When bulk Cs2TeBr6 (Fm-3m) is measured, the optical gap is 2.2 eV (optical). The (111) facet of vacancy-ordered double perovskite cesium hexabromotellurate (6.3 Å thin film) was studied in GGA-PBEsol, where its computed electronic band gap equals 2.2 eV.
Within r2SCAN+rVV10, tetragonal scheelite BiVO4 (I41/a) is found to have a computed electronic band gap of 2.4 eV.
Within r2SCAN meta-GGA, the (110) surface of AuAgSb (F-43m) (9.1 Å film) is found to have a computed electronic band gap of 0.0 eV.
Within HSE06 hybrid DFT, the (100) facet of Al$_{4}$InAs$_{3}$Sb$_{2}$ (#44) (8.4 Å thin film) is found to have a computed electronic band gap of 1.4 eV.
the strontium copper hafnium selenide Sr$_{2}$Cu$_{2}$HfSe$_{5}$ (#12) was studied in HSE06 hybrid DFT, where its computed electronic band gap equals 0.8 eV.
In5N4P (R3m) was studied in HSE12, where its computed electronic band gap equals 0.0 eV.
Within r2SCAN meta-GGA, the (100) surface of ZnInNO (Pca21) (8.8 Å film) is found to have a computed electronic band gap of 0.7 eV.
As measured, bulk CaF2 (Fm-3m) has a band gap of 11.92 eV. The (311) facet of fluorite calcium difluoride (9.8 Å thin film) was studied in r2SCAN+D4, where its computed electronic band gap equals 6.7 eV.